formula, space group, system, observed, functional, result
HgO24Pb23, "Amm2, #38", -, -, r²SCAN+rVV10, volume 20 Å³/atom
Ba24O36RuZr5(10-10) slab, "P-3, #147", -, -, r2SCAN, surface energy 0.8 J/m2
SSe4Zn5, "I-4m2, #119", -, "ZnS0.2Se0.8 (P63mc): band gap 2.84 eV (nanostructure, UV-vis absorption edge)", evGW0 from r²SCAN, least direct gap by evGW0 3.01 eV
As2CdO6, "P-31m, #162", substitutional Ge on the As site, -, "the study of a defect (r²SCAN+rVV10, against HSE06's band edges, with one trapped carrier's self-interaction removed)", "defect's formation energy in mid-gap, under the growth that favours it 1.16 eV"